DFT results

Task: estimate the r2SCAN result for La$_2$Hf$_2$O$_5$Se$_2$ in I4/mmm, no. 139 (at 300 K).
Answer: median speed (heat carriers along the worst direction) 1.9 km/s and median lifetime (heat carriers along the worst direction) 48 ps

Q: What does r2SCAN give for simmonsite Na$_2$LiAlF$_6$?
A: The volume is 10 Å³/atom.
As measured, it has a volume of 10.65 Å³/atom (diffraction).

Task: estimate the r²SCAN+rVV10 result for CuIn$_5$Se$_8$ in F-43m, no. 216 (at 300 K).
Answer: cubic forces at classical thermal displacements percent of harmonic 21, four phonon percent of heat carrying phonons scattering 10 and tunnelling percent of conductivity 11

Q: What does r2SCAN give for ZnRu$_2$O$_6$ in P321, no. 150 (at 300 K)?
A: The median free path (heat carriers) is 82 nm, the median speed (heat carriers) is 3.8 km/s and the median lifetime (heat carriers) is 22 ps.